{"formula": "Sc5InN6", "sg": "C2/m", "xc": "SevenNet-0 (machine-learned potential)", "bulk modulus [GPa]": 191}
{"formula": "InGaPAs", "sg": "P3m1, trigonal", "xc": "PET-OMat-S (machine-learned potential)", "bulk modulus [GPa]": 57}
{"formula": "Hf3VO8", "sg": "C2/m, monoclinic", "xc": "SevenNet-l3i5 (machine-learned potential)", "bulk modulus [GPa]": 212}
{"formula": "HfSiC2", "sg": "P3m1, trigonal", "xc": "DFT-LDA", "bulk modulus [GPa]": 180}
{"formula": "CdMg2ZnSe2Te2", "sg": "Cmm2, orthorhombic", "xc": "DFT (PBE)", "bulk modulus [GPa]": 41}
{"formula": "Pd2Cu3", "sg": "R-3m, rhombohedral", "xc": "EAM (force field)", "bulk modulus [GPa]": 152}
{"formula": "cuprite copper(I) oxide", "experiment": "bulk modulus 112 GPa (cuprite, simple cubic, quoted earlier experiment)", "xc": "MACE-MPA-0 (machine-learned potential)", "bulk modulus [GPa]": 115}
{"formula": "TaTi3Si4", "sg": "Pmmm", "xc": "PET-OMAD-S (machine-learned potential)", "bulk modulus [GPa]": 141}
{"formula": "ordered Si0.5Sn0.125Ge0.375", "sg": "P-43m, cubic", "xc": "PET-OMAD-S (machine-learned potential)", "bulk modulus [GPa]": 71}
{"formula": "MgGeAs2", "sg": "I-42d", "xc": "DFT (PBEsol)", "bulk modulus [GPa]": 57}
{"formula": "FeRu", "sg": "P4/mmm, tetragonal", "xc": "MACE-MPA-0 (machine-learned potential)", "bulk modulus [GPa]": 189}
{"formula": "AgInSn", "sg": "P3m1, trigonal", "xc": "DFT (PBEsol)", "bulk modulus [GPa]": 61}
{"formula": "Ti2TaCo9", "sg": "P4/mmm, tetragonal", "xc": "PET-OMat-S (machine-learned potential)", "bulk modulus [GPa]": 195}
{"formula": "HfTi2SiO8", "sg": "Pm, monoclinic", "xc": "DFT (PBEsol)", "bulk modulus [GPa]": 236}
{"formula": "zinc-blende gallium antimonide", "sg": "F-43m, cubic", "experiment": "bulk modulus 56 GPa (polycrystal, 298 K)", "xc": "DFT (PBE)", "bulk modulus [GPa]": 45}
{"formula": "Ag3Pt", "sg": "Pm-3m, cubic", "xc": "DFT (PBE)", "bulk modulus [GPa]": 115}